DFT results

CuCd2InSe4 (Cm, No. 8), +1% biaxial strain in the (010) plane / r2SCAN / volume: 26.9 Å3/atom
Mo3N (P6322, No. 182) / HSE06 / volume: 12.9 Å3/atom
BaLaTe2 (R-3m, No. 166) / SevenNet-0 (machine-learned potential) / volume: 39.3 Å3/atom
B2 cobalt aluminide (Pm-3m, No. 221) / HSE03 / volume: 11.1 Å3/atom
chalcopyrite zinc tin arsenide / PET-OMAD-S (machine-learned potential) / volume: 25.1 Å3/atom; vs experiment: volume = 25.04 Å³/atom (diffraction)
HfNiP (P63/mmc, No. 194) / r2SCAN / volume: 14.3 Å3/atom
In2Ga3AsBi4 (R3m) / vdW-DF2 / volume: 37.9 Å3/atom
Zr4PdZn (P4/mmm, No. 123) / optB88-vdW / volume: 20.1 Å3/atom